DFT results

According to r2SCAN+rVV10, hexagonal Bi1 La1 Pd1 (space group P63/mmc, #194) has a rigidity modulus of 28 GPa and an E-modulus of 76 GPa. Measurements on Bi1 La1 Pd1 (half-Heusler, F-43m) find a Young's modulus of 83 GPa (polycrystal, spark plasma sintered, PEM).
At the r²SCAN level, tetragonal H4 Li1 V1 (space group P4/mmm, #123) shows a maximum local magnetic moment of 1.22 μ_B, a magnetization of 0.00 T, an absolute value of the spin polarization at EF of 0.0 % and an energy gain of the FM state over the most stable alternative spin configuration of -181 meV per magnetic atom.
At the r2SCAN+rVV10 level, orthorhombic As1 Au1 Bi1 Cs1 (space group C2221, #20) shows a magnetic moment per atom of 0.0 Bohr magnetons per atom.
According to r²SCAN, Ag5Fe3Al2S10 (space group Pm) has an energy above the convex hull of competing phases of 23 meV per atom.
According to r2SCAN+U+rVV10, monoclinic Cl4 Ti1 V1 (space group P2/m, #10) (remark: the magnetic order is undecided) has a magnetic moment per atom of 0.2 Bohr magnetons per atom.
According to HSEsol, orthorhombic Ba1 Cu1 S3 Sc1 (space group Cmcm, #63) has a theoretical band gap Eg of 1.7 eV. As measured, Ba1 Cu1 S3 Sc1 (Cmcm) has a band gap of 2.06 eV (powder, diffuse reflection spectroscopy).
At the r2SCAN+D4 level, monoclinic Cl1 Pt1 S1 (space group C2/m, #12) shows an atomic volume of 22 Å3/atom.
According to r2SCAN+rVV10, tetragonal F8 Sr2 U1 (space group I4/mmm, #139) has a maximum local magnetic moment of 1.71 μ_B, a magnetization of 0.12 T and an energy gain of the FM state over the most stable alternative spin configuration of 0.0 meV per magnetic atom.